First-principles data

| formula | space group | case | observed | method | remark | result |
|---|---|---|---|---|---|---|
| rubidium yttrium thallium selenide RbY2TlSe4 | P-6m2 | +1% biaxial strain in the (11-20) plane | - | r2SCAN | - | calculated smallest direct gap 2.987 eV |
| AgCrP2S6 | P2/c | - | optical gap = 1.32 eV (300 K, absorption onset from transmission and reflection) | HSE12s | not the ground state | calculated band gap 2.27 eV |
| yttrium aluminum gallium nitride YAlGaN3 | Imm2 | - | - | r2SCAN | - | volume 11.0 Å³/atom |
| ordered Sr0.5Ca0.5F2 | P4/mmm | -3% biaxial strain in the (001) plane | - | PET-OMAD-S (machine-learned potential) | - | energy relative to the unstrained cell 13.30 meV/atom; mean in-plane stress, positive in tension -5.081 GPa |